Formula, Space group, Case, Functional, Remark, Computed lowest direct bandgap [eV], expt.
tetragonal MgSrRb2Sb2, P-4m2, -, r2SCANh, -, 1.901, -
trigonal Cd2BeTe3, P3m1, -, DD-r2SCANH+SOC, -, 1.943, -
orthorhombic CdBe2SSe2, Cmc21, -, GW (G₀W₀@r2SCAN), -, 4.008, -
wurtzite CdS, -, -1% [11-20] uniaxial strain, GGA-PBEsol, -, 1.056, unstrained CdS (P63mc): band gap 2.42 eV
rhombohedral NaGeP, R3m, -, N12, -, 1.641, -
tetragonal ZnPdF4, I-4, -, WC, -, 1.639, -
cubic CoPSe, P213, using the RhPSe cell parameters, HSEsol+SOC, -, 1.944, -
Sn, Cmcm, -, DFT-LDA, doubtful: the gap is so narrow that the bands may be crossed or inverted, 0.198, "Sn (α, Fd-3m): band gap 0.0 eV (0 K)"
monoclinic HgTi2Cl4, C2/m, -, rVV10, -, 0.288, -
Ga3Al2As5, Imm2, -, DD-RSH-CAM, -, 2.000, "Al0.40Ga0.60As (alloy, F-43m): band gap 1.92 eV (film, 296 K, band-edge photoluminescence peak energy, composition by AES)"
rhombohedral ZnBaO2, R-3m, at 1 GPa, HSE, -, 4.652, -
Ca4As2HBr, R-3m, on the lattice of Sr4As2HBr, rev-vdW-DF2, -, 1.656, -